Comparing methods with experiment: lattice constant c

TlSe-type InGaSe2: calculated: rev-vdW-DF2 6.381 Å; r2SCAN meta-GGA 6.329 Å | measured: 6.317 Å (X-ray diffraction)
O1-LiTiS2: calculated: r2SCAN meta-GGA 6.192 Å; DFT (PBEsol) 6.157 Å | measured: 6.18 Å (filled CdI2 type); 6.188 Å (diffraction); 6.195 Å
fct CoPt: calculated: r2SCAN meta-GGA 3.73 Å; DFT (PBE) 3.726 Å; DFT (PBEsol) 3.664 Å | measured: 3.684 Å (diffraction)
Cu2ZnSnSe4 (I-42m): calculated: DFT (PBEsol) 11.32 Å; DFT-LDA 11.19 Å; r2SCAN meta-GGA 11.42 Å | measured: 11.353 Å (stannite, XRD); 11.401 Å (powder XRD); 11.338 Å (diffraction)